First-principles data

Crystal; Space group; Case; Theory; Computed band gap [eV]; lab value
TiCdO3; R3c; constrained to the MgTiO3 lattice; HSE06; 4.08; unstrained TiCdO3 (phase not stated): band gap 2.8 eV
Ga2CS; P-4m2; constrained to the Al2CS lattice; HSE06; 1.06; -
Pt5Ge; P-1; -; HSE12s; 0.00; -
defect chalcopyrite In2CdTe4; I-4; at 1 GPa; HSE06; 1.67; In2CdTe4 (I-4) at ambient pressure: band gap 1.26 eV